First-principles data

- TiMo2Si2C5 (R3m), +3% uniaxial strain along [1-100]: PBE V/N 12.1 Å³ per atom
- InGa2N3 (Cm, no. 8): PBEsol lattice parameter a 17.20 Å, b 3.290 Å, c 5.378 Å, crystal density 6.468 g/cm³, ⟨d_NN⟩ 1.972 Å, angle β between the conventional lattice vectors a and c 90.09 deg
- Co3Ni2Si10 (R-3m, no. 166), under biaxial strain of -1.6% in the (11-20) plane: MACE-MPA-0 (machine-learned potential) V/N 12.9 Å³ per atom
- LaFe2P2 (I4/mmm, no. 139): PBEsol theoretical band gap 0.00 eV [lab value: band gap = 0 eV (a metal, no gap)]
- half-Heusler TiCoAs: PET-OMAD-S (machine-learned potential) wavenumber of the lowest-lying optical phonon at the Brillouin zone centre (negative if imaginary) 244.3 cm⁻¹
- C40 CrSi2: PBEsol V/N 11.6 Å³ per atom [lab value: volume = 12.02 Å³/atom (diffraction)]
- Pb4SSeTe2 (Pm, no. 6): LDA (remark: doubtful: it includes the strain energy of another functional's geometry) formation enthalpy -0.40 eV/atom
- PtCd2Zn (P4/mmm), -2% uniaxial strain along [001]: PBEsol (remark: doubtful) mean transverse strain ε_trans 1.100 %
- Hf2CoPtSi4 (Pm, no. 6): MACE-MPA-0 (machine-learned potential) (remark: doubtful: it relaxed to a cell whose proportions differ from the given one's by over 8%) bulk modulus 131 GPa
- wurtzite InSb, under biaxial strain of +2% in the (11-20) plane: PBE E_strain 6.131 meV/atom, mean biaxial stress (tension positive) 1.401 GPa
- In3PAs2 (P3m1): LDA V/N 26.7 Å³ per atom
- Sb2Te3 (R-3m, no. 166), at p = 8 GPa: PBE+D3 wavenumber of the lowest-lying optical phonon at the Brillouin zone centre (negative if imaginary) 73.49 cm⁻¹
- W2AuAl5 (P4/mmm), +1.5% biaxial strain in the (001) plane: optB88-vdW (remark: doubtful) density of states within about 0.2 eV of the Fermi energy 0.189 states/eV per atom
- bcc Ta, at p = 2 GPa: r2SCAN V/N 18.0 Å³ per atom [lab value: Ta (Im-3m) at ambient pressure: volume = 18.01 Å³/atom (diffraction)]
- Pb4SSe2Te (Pm, no. 6): rev-vdW-DF2 average electron effective mass 0.37 m_0
- Ta3Ru2Al3 (Pmm2): PET-OMat-S (machine-learned potential) V/N 15.8 Å³ per atom
- Hf3GeO8 (P2/m, no. 10): PBE θ_D from elastic constants 503.4 K
- MgZnSiGeO6 (R3, no. 146), under biaxial strain of +1.5% in the (0001) plane: HSE06 theoretical direct band gap 5.062 eV
- Al2PAs (P-4m2), on the lattice of Ga2PAs: GW (G0W0@PBE) theoretical band gap 2.08 eV
- 1T-TiSe2 (P-3m1), -2% biaxial strain in the (0001) plane: LDA V/N 19.2 Å³ per atom [lab value: unstrained TiSe2 (P-3m1): volume = 21.60 Å³/atom (diffraction)]
- Ca2AlTaO6 (P4/mmm): HSEsol theoretical band gap 2.96 eV
- Mn8Fe5Ni3 (P4/mmm, no. 123): PBE formation enthalpy 0.10 eV/atom
- CoPt2NiSi4 (Pm): MACE-MPA-0 (machine-learned potential) V/N 13.6 Å³ per atom
- Ca4PSbO (I4mm, no. 107), under biaxial strain of -0.8% in the (001) plane: PBE V/N 24.0 Å³ per atom
- GaAsP2S6 (R3): rVV10 directionally averaged hole effective mass (harmonic mean) 0.944 m_0
- GeSi2C2Sn (P3m1, no. 156), [11-20] axis strained uniaxially by -0.8%: r2SCAN density of states within about 0.4 eV of the Fermi energy 0.097 states/eV per atom, E_strain 0.589 meV/atom, σ_uniaxial (tensile > 0) -1.522 GPa
- Ta2VC3 (C2/m, no. 12), atomic ordering with C2/m symmetry: SCAN density of states within about 0.4 eV of the Fermi energy 0.407 states/eV per atom
- Ga2Al2P3As (Amm2, no. 38): PBE theoretical band gap 1.40 eV
- Mg2Co3Ni3C2 (P4mm, no. 99): r2SCAN V/N 10.6 Å³ per atom
- Bi2AsPO8 (C2, no. 5): PBE crystal density 6.055 g/cm³, ⟨d_NN⟩ 1.739 Å, lattice parameter a 8.366 Å, b 5.167 Å, c 8.308 Å, angle β between the conventional lattice vectors a and c 95.42 deg
- CuPt-ordered Ga2PAs (R3m): HSE06@PBE theoretical direct band gap 1.463 eV [lab value: GaP0.5As0.5 (alloy, F-43m): smallest direct gap = 2.04 eV (polycrystal, 1e+17 carriers per cm³, 300 K, electroreflectance)]
- VZn3 (Pm-3m, no. 221): PET-OMat-S (machine-learned potential) wavenumber of the lowest-lying optical phonon at the Brillouin zone centre (negative if imaginary) 137.8 cm⁻¹